When CuMn2BiSe4 [Cm] (-1% uniaxial strain along [010]) is calculated with DFT (PBEsol) (remark: doubtful: the gap is so narrow that the bands may be inverted), the harmonic average of the effective mass of holes over crystal directions is 1.116 m_e.
We ran PET-MAD-S 1.6 (machine-learned potential) on Au2CuInSn4 [No. 31] (at 1.5 GPa) and found that its volume per atom is 22.7 Å³/atom.
When InAlPAs [P3m1] (+1% biaxial strain in the (0001) plane) is calculated with GW (G0W0@PBE), the calculated E_gap is 1.88 eV.
When HfTi2VO8 [No. 3] (+2% uniaxial strain along [010]) is calculated with DFT (PBE) (remark: doubtful), the density of states N(E) averaged over approximately E_F ± 0.4 eV is 0.259 states/eV per atom and the spin polarization near the Fermi level is 92.75 %.
When ZrS2 (zirconium disulfide) [No. 14] (+1.6% biaxial strain in the (010) plane) is calculated with DFT (PBEsol), the volume per atom is 20.2 Å³/atom.
We ran DFT (PBEsol) on InLiH2F2 [No. 160] (at 2 GPa) and found that its lattice parameter a is 3.847 Å, its unit cell dimension c is 14.82 Å, its theoretical density is 4.244 g cm⁻³, its ⟨d_NN⟩ is 1.897 Å, its minimum first-shell distance around In is 1.736 Å and its maximum first-shell bond length around indium is 1.736 Å.
We ran DFT (PBE) on B2 CoFe (at 12 GPa) and found that its calculated E_gap is 0.00 eV. In experiments on CoFe (phase not stated) at ambient pressure, the band gap is 0 eV (metallic, no gap).
When Mg3Zn3Al4N8 [No. 5] (-3% uniaxial strain along [010]) is calculated with HSE06@PBE, the calculated E_gap is 3.26 eV.
When PbBr4 [P-43m] (on the lattice of SnBr4) is calculated with rev-vdW-DF2, the calculated smallest direct gap is 0.233 eV.
When PbSi2S [No. 8] is calculated with rev-vdW-DF2, the volume per atom is 24.7 Å³/atom.
We ran MACE-MPA-0+D3(BJ) (machine-learned potential) on HfZr3O8 [No. 25] (-3% biaxial strain in the (001) plane, other dimensions held) and found that its strain energy per atom is 39.78 meV per atom and its ⟨σ_∥⟩ (tension positive) is -19.91 GPa.
We ran r2SCAN meta-GGA on In3GaAl2N6 [No. 156] (+1.5% biaxial strain in the (10-10) plane) and found that its volume per atom is 13.4 Å³/atom.
When orthorhombic magnesium germanium nitride (+0.75% uniaxial strain along [001]) is calculated with mBJ, the calculated E_gap is 4.31 eV. Experiment gives MgGeN2 (Pna21) a band gap of 4.28 eV (film, optical transmittance).
When Ga2Al3N5 [No. 160] is calculated with SevenNet-l3i5 (machine-learned potential) (remark: without LO-TO splitting), the highest optical phonon frequency at Γ is 795 1/cm.
When CuGaCr2Se6 [No. 146] (+1% uniaxial strain along [0001]) is calculated with DFT-LDA, the calculated E_gap is 0.00 eV.
When wurtzite aluminum arsenide (-3% biaxial strain in the (0001) plane) is calculated with DFT (PBE), the strain energy per atom is 21.68 meV per atom and the ⟨σ_∥⟩ (tension positive) is -5.101 GPa.